## gamma′-trinickel aluminide
r2SCAN+rVV10 results
spin moment at the Ni site: 0.36 Bohr magnetons
experiment: ordered moment 0.075 μB (cubic Cu3Au type (L1_2), for Ni, magnetisation)

## Ni3TeO6 (R3)
LAK results
spin moment at the Ni site: 1.68 Bohr magnetons
experiment: ordered moment 1.93 μB (for Ni, 1.5 K, neutron powder diffraction)